DFT results

crystal  space group  theory  volume by a learned potential, on a structure that it relaxed and DFT didn't [Å³ per atom]  formation energy by a learned potential, on a structure that it relaxed and DFT didn't [eV per atom]  energy above rivals by a learned potential, on a structure that it relaxed and DFT didn't [meV per atom]  experimental value
Ni2CoSi  P4/mmm  a learned potential, on a structure that the potential relaxed and DFT didn't  10.50  -0.371  42  -
Ge  Cmmm  a learned potential, on a structure that the potential relaxed and DFT didn't  22.76  0.093  93  Ge (Fd-3m): volume 22.63 Å³/atom (diffraction)
TiSnB2O6  R-3  a learned potential, on a structure that the potential relaxed and DFT didn't  10.97  -2.562  76  -
Na14Cd3Sb4O20  P1  a learned potential, on a structure that the potential relaxed and DFT didn't  12.15  -1.771  29  -
KMg35B72  P6/mmm  a learned potential, on a structure that the potential relaxed and DFT didn't  9.61  -0.124  40  -
Zr12Te23  P31m  a learned potential, on a structure that the potential relaxed and DFT didn't  30.48  -0.982  50  -
SrMg2BeO4  P3121  a learned potential, on a structure that the potential relaxed and DFT didn't  11.51  -2.922  197  -
LaGe3  P6_3/mmc  a learned potential, on a structure that the potential relaxed and DFT didn't  21.52  -0.477  78  -